Computed values

## ThBi2 in P4/nmm, No. 129
r²SCAN+SOC results
average volume per atom: 32 Å^3/atom
lab value: volume = 31.27 Å³/atom (diffraction)

## RbAg3Fe4F12 in Pm
PBE+U results
formation enthalpy: -2.2 eV atom⁻¹

## MgScAgTl in F-43m, No. 216
PET-OMat-S (machine-learned potential) results
formation enthalpy: -0.3 eV atom⁻¹

## PtNi7Ge7Si in Cm, No. 8, +0.8% biaxial strain parallel to (001)
GGA-PBEsol results
distance from Ge to its farthest first-shell neighbor: 2.830 angstrom
ε⊥ (normal to the (001) plane): -0.849 %

## InBi in P63/mmc, No. 194
PET-OMat-S (machine-learned potential) results
average volume per atom: 32 Å^3/atom
lab value: InBi (P4/nmm): volume = 29.88 Å³/atom (diffraction)

## SiGe in P-3m1
GGA-PBE results
G_VRH: 54.46 GPa
isotropic Young's modulus in the Voigt–Reuss–Hill (VRH) scheme: 131.1 GPa
single-crystal elastic constant C11: 155.2 GPa
single-crystal elastic constant C12: 39.53 GPa
single-crystal elastic constant C13: 24.32 GPa
single-crystal elastic constant C33: 176.5 GPa

## GdPd4B4 in P42/nmc, No. 137
PBE+U results
net magnetic moment μ: 0.8 μ_B/atom

## ordered W0.25Mo0.75S2 in P-6m2, No. 187, -0.8% biaxial strain parallel to (0001)
GFN1-xTB (tight binding) results
remark: doubtful: it relaxed to a cell whose proportions differ from the given one's by over 8%
strain energy: 1.382 meV/atom
mean in-plane stress (negative in compression): -1.626 GPa

## FeCr2Se4 in Fd-3m, No. 227, in the unit cell of FeCr2S4
r2SCAN meta-GGA results
mean nearest-neighbor separation: 2.313 angstrom
avg. NN distance at the Se site (4 neighbors): 2.386 angstrom

## WSiC2 in P63mc, No. 186, -3% equibiaxial strain in (11-20), other strain components zero
GGA-PBE results
density of electronic states g(E) within roughly 0.2 eV on either side of the Fermi level: 0.437 states/eV per atom

## Cr2Mn2C in P4/mmm, No. 123
DFT-LDA results
density of electronic states g(E) within roughly 0.2 eV on either side of the Fermi level: 1.134 states/eV per atom

## ordered AlP0.5Sb0.5 in R3m, No. 160, under 6 GPa
HSE06 hybrid DFT results
calculated energy band gap: 0.8 eV

## alpha-Fe2O3 in R-3c
GGA-PBE results
net magnetic moment μ: 0.0 μ_B/atom
lab value: saturation moment per atom = 0.002 μB (α (hematite), in a saturating field, along perpendicular to [111], weak ferromagnetic moment of canted antiferromagnet)

## La2Co3 in Cmce, No. 64, +2% equibiaxial strain in (001), other strain components zero
PET-OMat-S (machine-learned potential) results
strain energy: 6.183 meV/atom
mean in-plane stress (negative in compression): 2.452 GPa

## fluorite CdF2 in Fm-3m, No. 225, under 4 GPa
rSCAN results
hole effective mass (harmonic mean over directions): 2.728 m_0

## Na2CuBi in Fm-3m, No. 225, under 8 GPa
PBE+D3(BJ) results
calculated energy band gap: 0.0 eV